Simulation summary

| formula | space group | system | method | V/N [Å³ per atom] | expt. |
|---|---|---|---|---|---|
| GaB2N2As | P3m1, No. 156 | at 5 GPa | PBE | 10 | - |
| Sb2ScAlO6 | C2/m, No. 12 | - | PET-OMat-S (machine-learned potential) | 13 | - |
| GeSiO4 | P63 | - | MACE-MPA-0 (machine-learned potential) | 17 | - |
| EuSrO2 | P2/m, No. 10 | +1.2% uniaxial strain along [001] | PBE | 17 | - |
| Hf2SnO6 | Immm, No. 71 | - | rSCAN | 11 | - |
| boron nitride | Fmm2, No. 42 | at 1 GPa | GFN1-xTB (tight binding) | 9 | BN (F-43m) at ambient pressure: volume 5.91 Å³/atom (diffraction) |
| gamma′-TaCo3 | - | -1.5% biaxial strain in the (110) plane | BLYP | 12 | unstrained TaCo3 (Pm-3m): volume 12.36 Å³/atom (diffraction) |
| cubic perovskite PZO | - | - | MACE-MPA-0 (machine-learned potential) | 15 | PbZrO3 (Pbam): volume 14.25 Å³/atom (300 K, diffraction) |